First-principles data

PBEsol gives Ge3 O8 Si1 (space group C2/m) an electron effective mass of 0.29 m_e.
HSE06 predicts that Pb3 S2 Se1 (space group P3̄m1) has a theoretical band gap of 0.90 eV.
PET-MAD-S 1.6 (machine-learned potential) predicts that Ga2PSb (space group R3m) (-3% biaxial strain in the (0001) plane, other dimensions held) has an energy relative to the unstrained cell of 20.93 meV/atom and a mean in-plane stress, positive in tension of -4.916 GPa.
PBE gives C1 Hf2 N1 (space group P4/mmm) (on the lattice of Ti2CN) a bulk modulus of 548 GPa.
PBE predicts that Ba1 Bi2 Mn2 (space group I4/mmm) (on the lattice of BaMn2Sb2) has a magnetic moment of 1.43 μB/atom.
r2SCAN gives SrSbNO2 (space group I4/mcm) a theoretical band gap of 0.00 eV.
PBE+D3(BJ) predicts that Al1 As4 B3 (space group Imm2) has a density of 3.929 g/cm³, a mean distance to the nearest neighbour of 2.013 Å, a lattice constant a of 3.520 Å, a lattice constant b of 13.76 Å, a lattice constant c of 6.269 Å and a mean distance from the As site to its first shell of neighbours of 2.017 Å.
PBE+D3 gives ZnGeN2 (space group P21/c) a theoretical smallest direct gap of 1.631 eV. In the lab, ZnGeN2 (Pna21) shows a band gap of 3.2 eV (powder, diffuse reflectance at room temperature).
mBJ predicts that AlBNP (space group P-6m2) has an electron effective mass of 0.31 m_e.
HSEsol gives CaTiO₃ (calcium titanate) (space group P4mm) (on the lattice of PbTiO3) a theoretical band gap of 3.87 eV. In experiments on unstrained CaTiO3 (Pnma), the band gap is 3.6 eV (approximate).
LDA predicts that Ga1 In1 O6 Zn3 (space group R3m) (+2.4% biaxial strain in the (0001) plane) has a volume of 11.8 Å³/atom.
PBE gives Al3 C5 Hf3 (space group P6₃/mmc) (-0.5% biaxial strain in the (0001) plane) a density of states within about 0.4 eV of the Fermi level of 0.083 states/eV per atom, an energy relative to the unstrained cell of 0.951 meV/atom and a mean in-plane stress, positive in tension of -2.580 GPa.
MACE-MPA-0 (machine-learned potential) predicts that Ga1 N2 Y1 (space group P3m1) has a bulk modulus of 96 GPa.
LDA gives Cd3 Ga2 O8 Sn1 (space group Cm) (+2.4% biaxial strain in the (001) plane, other dimensions held) an electron effective mass of 0.13 m_e.
MACE-MPA-0 (machine-learned potential) gives LaScO₃ (lanthanum scandate) (space group P3m1) a formation energy of -3.47 eV/atom.
r2SCAN gives InGaAlP3 (space group Imm2) (+3% biaxial strain in the (001) plane) an electron effective mass of 0.23 m_e.
PBE gives AlTaO4 (space group Cmc21) (+1.5% uniaxial strain along [001]) (remark: doubtful) a hole mass (harmonic mean over directions) of 1.308 m_e.
PBE predicts that Al1 Bi2 Fe1 O6 (space group R3) has a volume of 12.4 Å³/atom.
HSE06@PBE gives cubic barium calcium tungstate (+1.6% biaxial strain in the (001) plane) a theoretical smallest direct gap of 4.633 eV. Measurements on unstrained Ba2CaWO6 (I4/m) find an optical gap of 3.6 eV (at room temperature, from the onset of optical absorption).
PBEsol gives Al1 Hf2 N3 Ti2 (space group P3̄m1) (at 4 GPa) a volume of 12.0 Å³/atom.
PBEsol predicts that half-Heusler TaFeSb has an electron effective mass of 0.34 m_e.
PBE gives Ag3Cu3Ga2 (space group P-6m2) a density of states within about 0.2 eV of the Fermi level of 0.314 states/eV per atom.
PBE+rVV10L gives Ir1 O1 Te1 (space group P3m1) a volume of 17.0 Å³/atom.
HSE06@PBE gives a sheet of Hf4SeS7 a theoretical band gap of 1.90 eV.
PET-OMAD-S (machine-learned potential) predicts that BaSrTi2O6 (space group Fm-3m) (+0.5% uniaxial strain along [110]) has a volume of 12.2 Å³/atom.
LDA (VWN) gives Ga1 I1 Mn1 Se2 (space group P2/m) (remark: not the ground state) a magnetic moment of 0.89 μB/atom.
r2SCAN predicts that Co2 Ni3 Si10 (space group I4/mmm) has a formation energy of -0.42 eV/atom.
PBE+rVV10L gives h-boron nitride (space group P6₃/mmc) (-1.5% biaxial strain in the (0001) plane) an electron effective mass of 0.60 m_e.
PET-OMat-S (machine-learned potential) gives a two-dimensional (2D) nanosheet of S4 Se2 Ta3 a formation energy of -0.98 eV/atom.
PBE+D3(BJ) predicts that Mo1 Pt1 S4 (space group P6̄m2) has a volume of 17.9 Å³/atom.
r2SCAN predicts that Sc2GaAlSe6 (space group Cm) has a formation energy of -1.29 eV/atom.
PBEsol gives Cd3 Sb2 (space group Pn3̄m) a volume of 30.1 Å³/atom.